MnCoGe4 in I4/m
functional: r²SCAN
slope of ln(magnetic moment) vs. ln(volume): 1.22
K: 98.9 GPa

V12AlSn3 in #47
functional: r²SCAN
slope of ln(magnetic moment) vs. ln(volume): 2.98
K: 116 GPa

Sc10Ga3Bi3 in #189
functional: r²SCAN
slope of ln(magnetic moment) vs. ln(volume): 8.79
K: 73.9 GPa

Ho6RhBi2 in P-62m
functional: r2SCAN+rVV10
remark: 4f moments left out
slope of ln(magnetic moment) vs. ln(volume): 0.28
K: 68.0 GPa

Mn2TiGa in #123
functional: r²SCAN
slope of ln(magnetic moment) vs. ln(volume): 1.66
K: 105 GPa

Ba2PdAl in #160
functional: r2SCAN+rVV10
slope of ln(magnetic moment) vs. ln(volume): -1.57
K: 15.1 GPa

FeRh5Ga6 in #71
functional: r²SCAN
slope of ln(magnetic moment) vs. ln(volume): 3.41
K: 192 GPa

MnTa6C3S6 in C2/m
functional: r²SCAN
slope of ln(magnetic moment) vs. ln(volume): 0.17
K: 98.1 GPa

SrLa3Co8P8 in P4/mmm
functional: r²SCAN
slope of ln(magnetic moment) vs. ln(volume): 0.85
K: 109 GPa

Y2TiMnSi2 in #115
functional: r²SCAN
slope of ln(magnetic moment) vs. ln(volume): 0.82
K: 87.3 GPa

3R-LiTiS2 in #166
functional: r²SCAN
slope of ln(magnetic moment) vs. ln(volume): 0.31
K: 64.7 GPa

Co8Ni3 in #12
functional: r²SCAN
slope of ln(magnetic moment) vs. ln(volume): 0.48
K: 219 GPa

MnCo5Al6 in #65
functional: r²SCAN
slope of ln(magnetic moment) vs. ln(volume): 1.77
K: 163 GPa

Sr5Ag2Ga in #140
functional: r²SCAN
slope of ln(magnetic moment) vs. ln(volume): -0.96
K: 24.8 GPa

Sc8NiZn2 in #12
functional: r²SCAN
slope of ln(magnetic moment) vs. ln(volume): 0.84
K: 69.7 GPa

YMn2GaC in #63
functional: r²SCAN
slope of ln(magnetic moment) vs. ln(volume): 1.35
K: 93.2 GPa

CaFeRuGe2 in #119
functional: r²SCAN
slope of ln(magnetic moment) vs. ln(volume): 0.50
K: 106 GPa

Hf2V3W in #166
functional: r²SCAN
slope of ln(magnetic moment) vs. ln(volume): 16.5
K: 150 GPa

MnFe4Al3 in P4/mmm
functional: r²SCAN
slope of ln(magnetic moment) vs. ln(volume): 0.96
K: 123 GPa

La4Ag2C in #12
functional: r²SCAN
slope of ln(magnetic moment) vs. ln(volume): 1.78
K: 44.4 GPa

Y5RhIr4 in #123
functional: r²SCAN
slope of ln(magnetic moment) vs. ln(volume): 3.70
K: 133 GPa

Ba6RhPd2Ag in #146
functional: r²SCAN
slope of ln(magnetic moment) vs. ln(volume): -1.03
K: 19.0 GPa

ZrFeIn5 in #123
functional: r²SCAN
slope of ln(magnetic moment) vs. ln(volume): 1.10
K: 79.4 GPa

FeRu5Al4 in #123
functional: r²SCAN
slope of ln(magnetic moment) vs. ln(volume): 0.97
K: 224 GPa

Nb3CrB7 in Cmcm
functional: r²SCAN
slope of ln(magnetic moment) vs. ln(volume): 2.92
K: 283 GPa

Ti6In2N in #139
functional: r²SCAN
slope of ln(magnetic moment) vs. ln(volume): 0.91
K: 134 GPa

YAg3F7 in #8
functional: r²SCAN
slope of ln(magnetic moment) vs. ln(volume): -0.01
K: 58.4 GPa

Zr6MnAg in #139
functional: r²SCAN
slope of ln(magnetic moment) vs. ln(volume): 1.12
K: 92.8 GPa

LaCrSb3 in #57
functional: r2SCAN+rVV10
slope of ln(magnetic moment) vs. ln(volume): 0.72
K: 66.4 GPa
measured: bulk modulus 79.8 GPa (orthorhombic Pbcm, 300 K, synchrotron powder XRD in diamond anvil cell)

Y6NiGa2 in #189
functional: r²SCAN
slope of ln(magnetic moment) vs. ln(volume): 0.20
K: 58.3 GPa

FeGaRuO6 in #163
functional: r2SCAN+U
slope of ln(magnetic moment) vs. ln(volume): 0.27
K: 188 GPa

L10 MnPd in P4/mmm
functional: r²SCAN
slope of ln(magnetic moment) vs. ln(volume): 0.41
K: 141 GPa